Calculated properties

- Ca₄ZnO₅ (I4): PBEsol ΔSCF, scaled to measurement estimated energy of the first Ce³⁺ 4f–5d absorption band 2.55 eV
- uranium tetraboride (P4/mbm), (111) surface: r²SCAN+rVV10 surface formation energy 2.60 J m-2
- stannite-type AZTS: TASK theoretical difference between the minimum direct gap and the fundamental gap with the TASK functional 0.00 eV
- MgPtAl₂ (Cmcm), (130) surface: DFT-r2SCAN surface formation energy 1.22 J m-2
- tungsten aluminium boride (Cmcm): DFT-r2SCAN formation energy from the elements -0.32 eV per atom
- BaAg₂Zn₃ (Cmcm), (110) surface: RPA, on RPBE's structures (remark: relaxed again to a volume 9% larger than its try's) CO adsorption energy (RPA) -0.13 eV
- SbTe2F6 (P-1): r²SCAN+rVV10 density ρ 4.78 g/cc, decomposition energy (negative if stable) 62 meV/atom, cohesive energy 3.46 eV per atom
- Ba₂Zn₃Si (Fmmm): DFT-r2SCAN formation energy from the elements -0.32 eV per atom
- Li2Ni3Zn4 (P-3m1): DFT-r2SCAN compression modulus 113 GPa
- antifluorite sodium monoxide: DFT-HSE06 theoretical min. direct gap 3.50 eV
- K₂CuSb (Cmcm), (310) surface: r²SCAN+rVV10 surface formation energy 0.35 J m-2
- columbite calcium metaniobate: DD-r²SCANH with spin-orbit coupling DD-r²SCANH Eg(min. direct) − Eg(fundamental) 0.08 eV
- ordered Mg₂.₅Zn₀.₅N₂ (Pmmn): r²SCANh theoretical min. direct gap 2.18 eV, density ρ 3.35 g/cc, decomposition energy (negative if stable) 96 meV/atom
- Na₃GeTaSi₃O₁₂ (Ia3̄): DFT-HSE06 total magnetic moment per atom 0.00 μB per atom
- TlCa₂Cl₅ (P2₁/c): DFT-HSE06 theoretical E_gap 5.02 eV
- ordered Mg₀.₈Cd₀.₂Se (P3m1): DD-r²SCANH with spin-orbit coupling theoretical E_gap 3.27 eV